Computed values

compound & space group & case & functional & remark & result & expt. \\
\hline
W4S3Se5 & P3m1 & -2% biaxial strain in the (0001) plane & SCAN & - & computed band gap E$_{g}$ 0.88 eV & - \\
GaAlCO & No. 156 & +3.6% uniaxial strain along [0001] & revPBE & without LO-TO splitting & ω$_{max}$(Γ) 651 cm⁻¹ & - \\
NiSe & Fm-3m & - & PBE & - & mean atomic volume 15.7 Å3/atom & NiSe (P63/mmc): volume 15.55 Å³/atom (diffraction) \\
Mg$_{3}$Fe$_{3}$As$_{4}$ & No. 215 & - & PBEsol & not the ground state; doubtful & N(E) within ~0.2 eV of E$_{F}$ 0.643 states/eV per atom & - \\
Sr$_{2}$ZrHfO$_{6}$ & No. 87 & - & PBEsol & - & electron band mass 0.66 m₀ & - \\
hexagonal La$_{2}$O$_{3}$ & No. 164 & -0.8% biaxial strain in the (0001) plane & PET-OMat-S+D3(BJ) (machine-learned potential) & - & energy relative to the unstrained structure 1.580 meV/atom; average in-plane stress (tensile positive) -1.898 GPa & - \\
MgGeNP & No. 156 & - & PBEsol & - & calculated density 3.522 g/cc; average nearest-neighbor distance ⟨d$_{NN}$⟩ 2.018 angstrom; unit-cell edge length a 3.557 angstrom; c 6.105 angstrom; mean P-site bond distance (CN = 3) 2.334 angstrom & - \\
TaWS$_{4}$ & No. 187 & +1% biaxial strain in the (0001) plane, other dimensions held & PBE+D3(BJ) & - & average nearest-neighbor distance ⟨d$_{NN}$⟩ 2.444 angstrom; shortest center-to-vertex distance in the Ta coordination polyhedron 2.458 angstrom; longest Ta–neighbour distance in the first coordination sphere 2.458 angstrom & - \\
BN & No. 194 & +0.5% biaxial strain in the (0001) plane & LDA & - & electron band mass 0.49 m₀ & - \\
CoAg & P63/mmc & on the lattice of CoPd & r2SCAN & - & net spin moment 0.91 μB per atom & - \\
KCdMnF$_{6}$ & No. 74 & - & PBE+U & - & ΔE$_{f}$ -2.78 eV/atom & - \\
La$_{2}$Ge & No. 194 & - & SevenNet-0 (machine-learned potential) & - & lowest zone-centre optic mode frequency (negative when imaginary) -25.77 cm⁻¹ & - \\
HfNbAlC & No. 164 & P-3m1 order with 17% unlike pairs & TPSS & - & N(E) within ~0.4 eV of E$_{F}$ 0.350 states/eV per atom & - \\
Hf2SiGeO8 & I-4 & - & RPBE & doubtful & harmonic average of the effective mass of holes over crystal directions 1.500 m₀ & - \\
Zr$_{2}$Ni & No. 140 & - & LDA & - & unit-cell edge length a 6.368 angstrom; c 5.092 angstrom; calculated density 7.757 g/cc; average nearest-neighbor distance ⟨d$_{NN}$⟩ 2.650 angstrom; shortest center-to-vertex distance in the Zr coordination polyhedron 2.703 angstrom; longest Zr–neighbour distance in the first coordination sphere 3.372 angstrom & a = 6.487, c = 5.266 Å (diffraction), density 7.234 g/cm³ (single crystal, 293 K) \\
Si$_{5}$GeSb$_{8}$ & No. 6 & - & PBE & - & mean atomic volume 33.2 Å3/atom & - \\
SrRuO$_{3}$ & No. 74 & - & HSE06 & - & net spin moment 0.40 μB per atom & SrRuO3 (GdFeO3-type orthorhombic perovskite, Pnma): saturation moment per atom 0.32 μB (approximate) \\
Pd3AuCu4 & Pmm2 & - & PBEsol & - & longest Cu–neighbour distance in the first coordination sphere 2.716 angstrom & - \\
Li3Al2Bi2 & C2/m & - & PBEsol & - & unit-cell edge length a 16.67 angstrom; b-axis length 4.524 angstrom; c 4.365 angstrom; calculated density 5.109 g/cc; average nearest-neighbor distance ⟨d$_{NN}$⟩ 2.811 angstrom; conventional unit cell angle β 103.3 degrees & - \\
Mn$_{4}$Te$_{3}$Se & No. 166 & +1.5% uniaxial strain along [0001], other dimensions held & PBE & - & net spin moment 0.00 μB per atom & - \\
Cs$_{2}$CuGaCl$_{6}$ & No. 164 & - & PBEsol & - & ΔE$_{f}$ -1.42 eV/atom & - \\
ZrPt$_{2}$NiSi$_{4}$ & No. 6 & -1.2% uniaxial strain along [001] & PBEsol & - & longest Zr–neighbour distance in the first coordination sphere 2.996 angstrom; average Poisson strain 0.524 % & - \\
cubic WO$_{3}$ & - & +0.5% biaxial strain in the (001) plane & PBEsol & without LO-TO splitting & ω$_{max}$(Γ) 562 cm⁻¹ & - \\
InAlAs$_{2}$ & No. 164 & on the lattice of GaAlAs2 & r2SCAN & doubtful & lowest zone-centre optic mode frequency (negative when imaginary) 111.7 cm⁻¹ & - \\